Simulation summary

La2Zn4ThO4S5 [P-4m2] by r2SCAN => net spin moment 0.00 μB/atom
KNi10Ge5 [P4/m] by r2SCAN => volume 14.6 Å³/atom
Ca15Ge9O32 [P1] by r2SCAN => compression modulus 88 GPa
Cs6W2O9 [Fm-3m] by r2SCAN => modulus of elasticity in shear 7 GPa, Young's modulus of elasticity 19 GPa
Sr6Bi2Se3 [C2/m] by HSE06 => calculated smallest direct gap 0.94 eV, calculated SOC-corrected band gap 0.24 eV
B3AsP2 [Cmc21], (010) surface by r2SCAN+rVV10 => E_vac − E_VBM 5.11 eV
corundum-type Mg4Ta2O9, (0001) facet, slab: large by the study of adsorption in HSE06 (starting from r2SCAN's structures) => OH adsorption energy (HSE06) 2.14 eV
CsRbNi9In11 [R3m] by r2SCAN+rVV10 => volume 20.9 Å³/atom
Ca2Sc2O5 [R-3m] by HSE06 => calculated smallest direct gap 5.50 eV
NaPdIn2Pb2 [Cmcm] by r2SCAN => heat of formation -0.28 eV/atom
FeAuSe2 [Pna21] by r2SCAN => compression modulus 29 GPa
BaLaPd2 [P21/m] by r2SCAN => volume 28.2 Å³/atom
Na3C26(BH4)2 [P1] by r2SCAN+rVV10 => calculated VBM–CBM gap 0.00 eV
Lu2Se3 (lutetium(III) selenide) [P-1] by r2SCAN => net spin moment 0.00 μB/atom
NaLa2Zr2Ta3S10 [Cm] by r2SCAN => net spin moment 0.00 μB/atom
Pd2GaSi [P21], (20-1) facet by r2SCAN => specific surface energy 0.94 J/m2
Hf6C2N5 [R-3m], spin-unpolarized by r2SCAN => volume 12.1 Å³/atom
Tl2TiNb12O33 [Cmmm] by HSE06 => calculated smallest direct gap 3.26 eV
ordered Ga0.75Al0.25N [Pmn21] by HSE06 => calculated VBM–CBM gap 3.54 eV; vs experiment: Ga0.75Al0.25N (alloy, P63mc): band gap 3.95 eV (film, 106 nm, 300 K, spectroscopic ellipsometry)
Ruddlesden–Popper Ba3Sn2O7 by r2SCAN => modulus of elasticity in shear 69 GPa, Young's modulus of elasticity 174 GPa
Ca3MgO [Pm-3m] by r2SCAN => compression modulus 44 GPa
Hf3AlBiN2 [P2/m] by r2SCAN => ρ_calc 11.72 g/cm^3, cohesive energy of the solid 6.02 eV/atom, density of states at the Fermi level 0.21 per eV per atom
IrZn2 [I4/mmm] by r2SCAN => ρ_calc 13.15 g/cm^3, energy relative to competing phases 68 meV/atom, cohesive energy of the solid 3.58 eV/atom, density of states at the Fermi level 0.23 per eV per atom
(H3O)HgF3 [R3c] by r2SCAN+rVV10 => heat of formation -1.45 eV/atom
Mg2Cd2Te3Se [C2] by an optimally tuned hybrid with spin-orbit coupling => calculated VBM–CBM gap 2.78 eV
Mo3S4 [R-3], spin-unpolarized by r2SCAN => heat of formation -0.79 eV/atom
ThCu4Cd [F-43m] by r2SCAN => compression modulus 120 GPa
CsCa2Cl5 [Cmmm] by r2SCAN+rVV10 => net spin moment 0.00 μB/atom
Fe2TiSi [Cm] by r2SCAN => volume 12.6 Å³/atom
PbMnO3 (lead manganite) [P63mc] by r2SCAN+U => calculated VBM–CBM gap 2.17 eV
LaLuI6 [R3] by HSE06 => calculated smallest direct gap 4.32 eV, ρ_calc 4.33 g/cm^3, energy relative to competing phases 12 meV/atom
MgTaN2 [I41/amd] by RPA on RPBE's orbitals, for r2SCAN+rVV10's lowest face => γ_RPA 1.43 J/m2